With LDA, we obtain for InGaAsSb (R3m, No. 160) (+4.5% uniaxial deformation along [0001], cell otherwise fixed) (remark: without LO-TO splitting) a highest Γ-point phonon frequency of 222 cm^-1.
With optB88-vdW, we obtain for B2AsSb (R3m) a volume per atom of 16.3 Å^3/atom.
With MACE-MPA-0 (machine-learned potential), we obtain for Co2PtNi (C2/m) (+1.2% biaxial strain in the (001) plane) a strain-induced change in total energy of 3.456 meV/atom and an avg. in-plane stress (+ = tension) of 3.638 GPa.
Calculations on PbSi3C3Sn (P3m1) with rev-vdW-DF2 yield a volume per atom of 15.6 Å^3/atom.
With revPBE, we obtain for TiGe (F-43m, No. 216) a calculated smallest direct gap of 0.326 eV.
Calculations on Cu3AsSe4 (I-42m) (-1.5% uniaxial strain along [001]) with GGA-PBEsol yield a unit-cell parameter a of 5.573 angstrom, a unit-cell edge length c of 10.81 angstrom, a volumetric mass density of 5.750 g/cc, a ⟨d_NN⟩ of 2.374 angstrom, a shortest Se–X distance (X in the first shell) of 2.357 angstrom and a maximum first-shell Se–neighbour separation r_max of 2.469 angstrom. As measured, unstrained Cu3AsSe4 (I-42m) has a density of 5.61 g/cm³. As measured, unstrained Cu3AsSe4 (tetragonal, sphalerite-like, I-42m) has a = 5.57, c = 10.957 Å.
With SevenNet-l3i5 (machine-learned potential), we obtain for AlGaInSb3 (P3m1, No. 156) an elastic constant C44 of 13.16 GPa.
With MACE-MPA-0 (machine-learned potential), we obtain for Mn2PCl (P-6m2, No. 187) a volume per atom of 16.4 Å^3/atom.
Calculations on CoPdCu (P-3m1) (-1.5% biaxial strain in the (0001) plane) with PW91 yield a DOS near E_F (about ±0.2 eV) of 0.891 states/eV per atom, a spin polarisation near the Fermi level of -59.31 % and a largest atomic spin magnetic moment of 1.750 μB.
Calculations on WVC2 (P-6m2, No. 187) with GGA-PBE yield a volumetric mass density of 9.352 g/cc, a ⟨d_NN⟩ of 2.053 angstrom, a unit-cell parameter a of 3.556 angstrom, a unit-cell edge length c of 4.196 angstrom and an avg. NN distance at the W site (5 neighbors) of 2.071 angstrom.
With GGA-PBE, we obtain for antiperovskite Sr3SnO (Pm-3m) a volume per atom of 27.7 Å^3/atom.
With HSE06@PBE, we obtain for Cd2SSe (Cm, No. 8) a calculated band gap of 1.53 eV.
With GGA-PBE, we obtain for NiCdAg3Se4 (P-43m, No. 215) a DOS near E_F (about ±0.2 eV) of 0.706 states/eV per atom, a spin polarisation near the Fermi level of 6.51 % and a largest atomic spin magnetic moment of 0.670 μB.
Calculations on SrAg4AsBi (R3m, No. 160) with WC yield a DOS near E_F (about ±0.2 eV) of 0.181 states/eV per atom.
With LDA, we obtain for C (R-3m, No. 166) (-1% [11-20] uniaxial strain) a strain-induced change in total energy of 2.814 meV/atom and a σ_uniaxial (tensile > 0) of -10.56 GPa.
Calculations on Li4BN2Cl (P4/mmm, No. 123) with GGA-PBEsol yield a formation energy from the elements of -0.91 eV per atom.
With B3LYP+D3(BJ)-ATM, we obtain for Nd2Hf2O7 (Fd-3m) a calculated band gap of 5.21 eV. As measured, it has a band gap of 5.0 eV (single crystal, ultraviolet absorption).
With GGA-PBE, we obtain for Sn5Si3C4 (Pm, No. 6) (at the lattice parameters of Ge5Si3C4) a ⟨d_NN⟩ of 1.934 angstrom and a mean first-shell distance at the Sn site of 2.145 angstrom.
With GFN1-xTB (tight binding), we obtain for Al2Ga5P2As5 (R3m, No. 160) (+1.5% [1-100] uniaxial strain) a volume per atom of 23.1 Å^3/atom.
With rigid-ion Morse (force field), we obtain for SnGe2SiO8 (Pmmn, No. 59) a volume per atom of 9.8 Å^3/atom.
Calculations on a two-dimensional structure of BiSbI6 (+1.6% equibiaxial in-plane strain) with GGA-PBEsol (remark: without LO-TO splitting) yield a highest Γ-point phonon frequency of 164 cm^-1.
Calculations on a two-dimensional structure of TaZrHfSe6 (+1.5% equibiaxial in-plane strain) with PET-MAD-S 1.6 (machine-learned potential) yield a strain-induced change in total energy of 4.858 meV/atom and a mean in-plane 2D stress (positive = tensile) of 1.267 N/m.
With GGA-PBE, we obtain for LaPd (Cmcm) a DOS near E_F (about ±0.2 eV) of 0.792 states/eV per atom and an average Fermi velocity of 4.695 10⁵ m/s.
With GGA-PBE, we obtain for brookite TiO2 (Pbca, No. 61) ((001) plane strained biaxially by -3%) a unit-cell parameter a of 5.023 angstrom, a b-axis lattice constant of 8.986 angstrom, a unit-cell edge length c of 5.673 angstrom, a volumetric mass density of 4.144 g/cc, a ⟨d_NN⟩ of 1.869 angstrom and a shortest Ti–X distance (X in the first shell) of 1.856 angstrom. As measured, TiO2 (oP24, Pbca) has a = 9.19 Å (on the paper's own axes). As measured, unstrained TiO2 (brookite, Pbca) has a density of 4130 kg/m³ (calculated from lattice parameters).